First-principles data

Task: estimate the r²SCAN result for lanthanum lead carbide (La5Pb3C) [P6_3/mcm].
Answer: formation energy -0.7 eV per atom

Q: What does GW (G0W0@r2SCAN) give for ZrIrSb [F-43m] (start: r²SCAN)?
A: The calculated band gap is 1.9 eV.
Experimentally, it has an optical gap of 1.9 eV (diffuse reflectance).

Q: What does r2SCAN+rVV10 give for potassium lithium beryllium fluoride (KLiBeF4) [C2/c]?
A: The net spin moment is 0.0 μB per atom.

Task: estimate the r²SCAN result for LiGaTeS [Pna21].
Answer: formation energy -0.9 eV per atom

Q: What does HSE give for PbTeO3 [R3c]?
A: The calculated band gap is 2.9 eV.

Task: estimate the GGA-PBEsol result for ZrPtP [Pnma].
Answer: calculated band gap 0.0 eV

Q: What does r2SCAN+rVV10 give for K3NaBaSb2 [R3m]?
A: The net spin moment is 0.0 μB per atom.

Q: What does r²SCAN give for Rb7CaLu6F27 [Imm2]?
A: The ion-clamped dielectric constant is 1.97, the lowest optical phonon frequency ω_opt(Γ) is 11 cm^-1 and the highest Γ-point phonon frequency including LO–TO splitting is 546 cm^-1.

Q: What does r²SCAN give for KBeBO3 [C2/m]?
A: The average volume per atom is 12 Å3/atom.

Q: What does optB86b-vdW give for RbNbOI4 [C2]?
A: The average volume per atom is 34 Å3/atom.

Q: What does r2SCAN+rVV10 give for KI [Cmcm]?
A: The average volume per atom is 40 Å3/atom.
Measurements on KI (Fm-3m) find a volume of 43.78 Å³/atom (diffraction).

Task: estimate the isotropic Eliashberg theory in PBEsol result for CaRhH2 [P4/mmm].
Answer: T_c (isotropic Migdal–Eliashberg) 0.0 K

Task: estimate the r²SCAN result for BaAu2O4 [I41/a].
Answer: low-frequency dielectric constant 10

Q: What does GGA-PBEsol give for Ca4BiAsI2 [R-3m]?
A: The calculated band gap is 0.6 eV.

Q: What does r2SCAN+rVV10 give for RbClF4 [I4/mcm]?
A: The highest zone-centre vibrational wavenumber excluding the longitudinal-optical (LO) shift is 539 cm^-1, the dominant Raman peak position (120–400 cm⁻¹ window) is 395 cm^-1, the Raman efficiency of the most intense line between 120 and 400 cm⁻¹ is 116.0 10⁻⁹ per cm and steradian, the differential Raman cross-section per unit volume summed over all non-LO lines between 120 and 400 cm⁻¹ is 355.1 10⁻⁹ per cm and steradian and the peak area of the strongest Raman mode in the 120–400 cm⁻¹ region normalized to the area of the entire spectrum is 21 %.

Task: estimate the r2SCAN+rVV10 result for RbKCl2F2 [I4mm].
Answer: average volume per atom 23 Å3/atom

Task: estimate the r²SCAN result for yttrium bismuth oxide (YBi3O6) [Pmn2_1] (remark: without LO-TO splitting).
Answer: ω_max(Γ) 674 cm^-1

Q: What does HSE06+D3 give for yttrium gallium selenide (YGaSe3) [Cmc2_1]?
A: The formation energy is -1.4 eV per atom.

Task: estimate the r²SCAN result for LuZrCN [P4/mmm].
Answer: net spin moment 0.0 μB per atom

Q: What does r²SCAN give for MgRh2Al [Fm-3m]?
A: The calculated band gap is 0.0 eV.

Q: What does r2SCAN+rVV10 give for potassium copper niobium sulfide (KCu2NbS4) [P2]?
A: The average volume per atom is 24 Å3/atom.

Task: estimate the r²SCAN result for aluminum boride (AlB2) [I4_1/amd].
Answer: net spin moment 0.0 μB per atom

Q: What does an independent-particle absorption spectrum (r2SCAN, shifted to HSE06's gap) give for Hg3GeF6 [R-3]?
A: The high-frequency dielectric constant ε_∞ in the independent-particle approximation is 4.19 and the calculated absorption onset relative to the band gap is 0.44 eV.

Q: What does HSE give for yttrium nickel iodide (Y6NiI10) [P-1]?
A: The calculated smallest direct gap is 0.98 eV and the calculated band gap with SOC is 0.87 eV.

Task: estimate the r²SCAN result for the Y-Ag-Al compound YAg3Al2 [P6/mmm].
Answer: density ρ 6.73 g/cm³, formation energy ΔE_cp relative to the most competing phases 73 meV atom⁻¹ and total DOS at the Fermi energy 0.41 per eV per atom

Task: estimate the r2SCAN+rVV10 result for NaLaGeSe4 [I222].
Answer: average volume per atom 27 Å3/atom

Task: estimate the r²SCAN result for osmium iridium beryllium silicide (OsIrBe2Si) [P4/nmm].
Answer: formation energy -0.3 eV per atom

Q: What does HSE give for KBiTi2O6 [P3]?
A: The calculated smallest direct gap is 4.82 eV and the density ρ is 4.45 g/cm³.
In the lab, K0.5Bi0.5TiO3 (alloy, P4mm) shows an optical gap of 3.01 eV (ceramic, direct-gap Tauc plot, UV-visible Tauc plot). In the lab, K0.5Bi0.5TiO3 (alloy, tetragonal, P4mm) shows a density of 5.77 g/cm³ (ceramic, 298 K, X-ray density, powder XRD Rietveld).

Q: What does r²SCAN give for Re3Ru [Imm2]?
A: The average volume per atom is 14 Å3/atom.

Task: estimate the r²SCAN result for Mo2Ga3B2 [Cmmm].
Answer: K_0 198 GPa

Task: estimate the r2SCAN+rVV10 result for MgGa2Te4 [I-42m].
Answer: net spin moment 0.0 μB per atom

Task: estimate the r²SCAN result for AgCN [R3m].
Answer: formation energy 0.5 eV per atom
Measurements on it find a formation enthalpy of 33.8 kcal/mol (298 K).